With r2SCAN, we obtain for a statistically disordered mixed crystal of MnPt₀.₅Rh₀.₅ in No. 221 a volume of 14.5 Å³ per atom.

Calculations on a statistically disordered mixed crystal of Ga₀.₈₈₉In₀.₁₁₁Sb in No. 216 with r²SCAN+rVV10 yield a volume of 29.1 Å³ per atom.

Calculations on a statistically disordered mixed crystal of Ir₀.₇₄₆Pt₀.₂₅₄ in No. 225 with r2SCAN yield a volume of 14.5 Å³ per atom.

Calculations on NbTeSeI₂ in No. 12 with r²SCAN+rVV10 yield a volume of 31.7 Å³ per atom.

Calculations on CuSr in No. 194 with r²SCAN+rVV10 yield a volume of 30.6 Å³ per atom.

With r2SCAN, we obtain for ordered Hf₀.₂₅Zr₀.₇₅O₂ in No. 1 a volume of 11.3 Å³ per atom.

As measured, VH2 (Fm-3m) has a volume of 6.49 Å³/atom (diffraction). Calculations on VH₂ in No. 139 with r2SCAN yield a volume of 6.6 Å³ per atom.

Calculations on BiSbSe₃ in No. 62 with r²SCAN+rVV10 yield a volume of 29.7 Å³ per atom.

Calculations on chalcopyrite In₀.₅Ga₀.₅P with r2SCAN yield a volume of 22.8 Å³ per atom.

With r²SCAN+rVV10, we obtain for AlPtCa₂ in No. 160 a volume of 29.0 Å³ per atom.

With r2SCAN, we obtain for a random alloy of Zr0.75Nb0.25O2 in P21/c a volume of 11.6 Å³ per atom.

Calculations on a statistically disordered mixed crystal of LaV₀.₇₅Y₀.₂₅O₃ in No. 62 with r²SCAN+U yield a volume of 13.0 Å³ per atom.

With r2SCAN, we obtain for TiP-type HfP a volume of 18.0 Å³ per atom.

Calculations on a statistically disordered mixed crystal of SrCuTe₀.₅S₀.₅F in No. 129 with r2SCAN (remark: The cell didn't keep the structure that is given, since its atoms moved up to 1.4 Å from their sites, so its values are those of a distorted form) yield a volume of 19.1 Å³ per atom.

With r2SCAN, we obtain for a statistically disordered mixed crystal of Al₁.₇₅As₀.₂₅O₃ in No. 167 a volume of 9.0 Å³ per atom.

Calculations on Td-IrNbTe₄ with r²SCAN+rVV10 yield a volume of 26.6 Å³ per atom.

In experiments on Sn2P2O7 (P-1), the volume is 15.19 Å³/atom (293 K, diffraction). With r²SCAN+rVV10, we obtain for Sn₂P₂O₇ in No. 15 a volume of 14.8 Å³ per atom.

As measured, Al2BaO4 (P63) has a volume of 14.95 Å³/atom (diffraction). Calculations on ferroelectric Al₂BaO₄ with r2SCAN yield a volume of 14.9 Å³ per atom.

Experiment gives W10O29 (P2/m) a volume of 13.67 Å³/atom (diffraction). Calculations on Magnéli phase W₁₀O₂₉ with r2SCAN yield a volume of 13.8 Å³ per atom.

Calculations on SbAs3Se6 in P21/m with r²SCAN+rVV10 yield a volume of 25.7 Å³ per atom.

Calculations on a statistically disordered mixed crystal of Cu₂Cd₀.₅Mg₀.₅SiSe₄ in No. 31 with r2SCAN yield a volume of 22.2 Å³ per atom.

Calculations on BiCrS2 in P21/m with r²SCAN+rVV10 yield a volume of 21.5 Å³ per atom.

With r2SCAN, we obtain for h-RuZrP in No. 189 a volume of 15.2 Å³ per atom.

Calculations on ordered In₀.₂₅Al₀.₇₅P in No. 215 with r2SCAN yield a volume of 21.7 Å³ per atom.